First-principles data

| Crystal | Space group | Case | Theory | Remark | Result | observed |
|---|---|---|---|---|---|---|
| cadmium sulfide | P6_3mc, no. 186 | same cell size and shape as CdSe | Stillinger-Weber (force field) | - | c44 33.65 GPa; Poisson's ratio (Voigt–Reuss–Hill average) 0.181; polycrystalline longitudinal elastic wave velocity v_l 4.625 km/s; transverse wave speed c_T in a polycrystalline solid 2.885 km/s; θ_D from the mean sound velocity 312.8 K | unstrained CdS (P63mc): C44 14.9 GPa, Poisson's ratio 0.364 (isotropic average of measured elastic constants), longitudinal speed of sound 4.25 km/s (single crystal, low temperature, resonant Brillouin scattering); unstrained CdS (wurtzite, P63mc): transverse speed of sound 1.84 km/s, Debye temperature 215 K (calorimetric, low-temperature limit) |
| FeMnC2O6 | R-3, no. 148 | - | r2SCAN+rVV10 | - | maximum site-projected spin moment 4.216 μ_B | - |
| TaScBa2O6 | P4/mmm, no. 123 | uniaxially strained by +1.5% along [100] | DFT-PBEsol | - | mean atomic volume 13.9 A^3/atom | - |
| Rb2KScF6 | I4/m | - | SevenNet-l3i5 (machine-learned potential) | - | E_f -3.37 eV/atom | - |
| Li2Br3 | R-3c, no. 167 | - | PBE+D4 | - | N(E) within ~0.2 eV of E_F 1.035 states/eV per atom | - |
| Al3Sn | Cmmm, no. 65 | - | DFT-r2SCAN | doubtful | mean Fermi velocity ⟨v_F⟩ 11.84 10⁵ m/s | - |
| Mg2CeLa | Fm-3m | +0.5% biaxial strain in the (001) plane | r2SCAN+rVV10 | - | calculated E_gap 0.00 eV | - |
| Zr3CN | R-3, no. 148 | uniaxially strained by -0.8% along [0001] | r2SCAN+SOC | - | calculated E_gap 0.00 eV | - |
| VZr2N3 | P-3m1, no. 164 | - | DFT-PBE | doubtful | mean atomic volume 11.0 A^3/atom | - |
| Ag3Co | Pmm2, no. 25 | uniaxially strained by -1.5% along [100] | PW91 | - | magnetic moment 0.44 μB/atom | - |
| CdCaCl4 | C2/m, no. 12 | - | PBEsol+D3 | - | bulk elastic modulus 31 GPa | - |
| GeSb2S2Te2 | R3m | +3% biaxial strain in the (0001) plane | rev-vdW-DF2 | - | calculated E_g (direct) 0.487 eV | - |
| MnTl3Na2F9 | Pmc2_1, no. 26 | - | PBE+U | - | mean atomic volume 17.4 A^3/atom | - |
| BST50 | Cm, no. 8 | - | LAK | - | calculated E_gap 2.69 eV | Ba0.5Sr0.5TiO3 (alloy, Pm-3m): optical gap 3.96 eV (film) |
| HfZrO4 | Pmn21 | - | DFT-PBEsol | doubtful: it includes the strain energy of another functional's geometry | E_f -3.59 eV/atom | - |
| tungsten diselenide | - | 2D sheet, ε_biax = +0.5% in plane | GFN1-xTB (tight binding) | - | CBM effective mass 0.46 m0 | - |
| AuLiTe | Fddd, no. 70 | - | PBE+D3(BJ) | without LO-TO splitting | ω_max(Γ) 363 cm^-1 | - |
| NbZrPb2O6 | P4/mmm, no. 123 | - | DFT-PBEsol | - | mean atomic volume 13.7 A^3/atom | - |
| epsilon-bismuth oxide | Pccn, no. 56 | under biaxial strain of -1% in the (100) plane | DFT-PBEsol | - | strain-induced change in total energy 1.240 meV/atom; half-trace of the in-plane stress tensor (compression negative) -0.968 GPa | - |
| α-cristobalite SiO2 | P41212 | +2.4% uniaxial strain along [100] | PBE0@PBE | - | calculated E_gap 8.11 eV | unstrained SiO2 (phase not stated): band gap 9.0 eV (300 K) |
| B2 CoHf | Pm-3m, no. 221 | - | CHGNet 0.3.0 (machine-learned potential) | not the ground state | bulk elastic modulus 140 GPa | - |
| GaNi2Tm6 | Immm, no. 71 | - | DFT-PBE | - | E_f -0.40 eV/atom | - |
| IrRu | P4/mmm, no. 123 | - | DFT-PBEsol | - | mean atomic volume 13.7 A^3/atom | - |
| CoMo2S4 | C2/m, no. 12 | under biaxial strain of +1.5% in the (001) plane | revPBE | - | N(E) within ~0.2 eV of E_F 0.529 states/eV per atom | - |